| Compound | Symmetry | System | Theory | Remark | Result | experiment |
|---|---|---|---|---|---|---|
| PbCdSnTe3 | P3m1 | +3.6% biaxial strain in the (0001) plane | vdW-DF3-opt2 | - | electronic DOS in a window of about ±0.2 eV centered on the Fermi energy 0.046 states/eV per atom; energy relative to the unstrained structure 12.83 meV/atom; avg. in-plane stress (+ = tension) 1.943 GPa | - |
| stillwellite-type PbBPO<sub>5</sub> | - | at 6 GPa | HSE06 | - | a-axis lattice constant 6.807 Å; lattice constant c 6.782 Å; theoretical density 6.021 g/cc; mean nearest-neighbour distance 1.600 Å; shortest O–neighbor distance in the first coordination shell 1.431 Å; maximum first-shell bond length around oxygen 1.567 Å | PbBPO5 (P3121) at ambient pressure: a = 6.851, c = 6.821 Å (diffraction) |
| CoPt<sub>2</sub>Ni<sub>9</sub> | No. 164 | +0.5% biaxial strain in the (0001) plane | HSE06 | - | electronic DOS in a window of about ±0.4 eV centered on the Fermi energy 0.298 states/eV per atom; DOS spin polarization near E<sub>F</sub> -39.24 %; largest single-site spin moment (m<sub>max</sub>) 2.096 Bohr magnetons | - |
| Ni<sub>3</sub>Pt<sub>4</sub>Cu | No. 123 | +1% uniaxial strain along [001] | HSE06 | doubtful | energy relative to the unstrained structure 0.707 meV/atom; σ<sub>uniaxial</sub> (tensile > 0) 1.460 GPa | - |
| K<sub>3</sub>AuSn<sub>4</sub> | No. 59 | at 1 GPa | HSE06 | - | computed bandgap energy 0.88 eV | - |
| NbWPtCu | No. 25 | at 8 GPa | HSE06 | - | cell volume per atom 14.5 Å³ per atom | - |
| BeSrCaFeO<sub>6</sub> | No. 216 | - | r2SCAN | - | computed bandgap energy 0.00 eV | - |
| Ag<sub>2</sub>CdPbSSe<sub>3</sub> | No. 38 | - | r2SCAN | - | cell volume per atom 28.0 Å³ per atom | - |